Crystal; Symmetry; Theory; Result; expt.
D019 SnNi3; -; r2SCAN; "Drude plasma frequency in the a direction 3.4 eV; ħω_p,c 5.2 eV"; -
NiV3Hf2; #166; r2SCAN; "ħΩ_p 3.3 eV; Fermi-surface rms of the electron group velocity 0.26 ×10⁶ m/s; density of states at the Fermi level for both spins 0.97 per eV per atom; electron–phonon coupling constant λ 0.68; transport EPC parameter 0.68; λ_tr-weighted median phonon energy 19 meV"; -
PrZn2Al2; I4/mmm; r2SCAN; "ħΩ_p 4.9 eV; Fermi-surface rms of the electron group velocity 0.79 ×10⁶ m/s; ħω_ln 17 meV; Allen–Dynes root-mean-square phonon frequency ω_2 21 meV; λ⟨ω²⟩ 120 meV²; phonon energy ħω where cumulative λ(ω) reaches λ/2 15 meV"; -
YNiSi3; Cmmm; r2SCAN; "ħΩ_p 4.2 eV; Fermi-surface rms of the electron group velocity 0.69 ×10⁶ m/s; density of states at the Fermi level for both spins 0.23 per eV per atom; electron–phonon coupling constant λ 0.49; transport EPC parameter 0.51; λ_tr-weighted median phonon energy 18 meV"; electron–phonon coupling constant = 0.43 (orthorhombic Cmmm, single crystal, by McMillan's formula, specific heat and Tc)
Ta3Ni2Si; Fd-3m; r2SCAN; "ħΩ_p 1.6 eV; Fermi-surface rms of the electron group velocity 0.14 ×10⁶ m/s; density of states at the Fermi level for both spins 0.66 per eV per atom; electron–phonon coupling constant λ 0.57; transport EPC parameter 0.57; λ_tr-weighted median phonon energy 13 meV"; -
ScZn12; I4/mmm; r2SCAN; "Drude plasma frequency in the a direction 5.0 eV; ħω_p,c 7.0 eV"; -
YCo2Si2; I4/mmm; r2SCAN; "ħΩ_p 4.1 eV; Fermi-surface rms of the electron group velocity 0.47 ×10⁶ m/s; ħω_ln 27 meV; Allen–Dynes root-mean-square phonon frequency ω_2 32 meV; λ⟨ω²⟩ 180 meV²; phonon energy ħω where cumulative λ(ω) reaches λ/2 26 meV"; -
ZrTi3N4; Cmmm; r2SCAN; "ħΩ_p 7.2 eV; Fermi-surface rms of the electron group velocity 0.71 ×10⁶ m/s; ħω_ln 30 meV; Allen–Dynes root-mean-square phonon frequency ω_2 38 meV; λ⟨ω²⟩ 1200 meV²; phonon energy ħω where cumulative λ(ω) reaches λ/2 27 meV"; -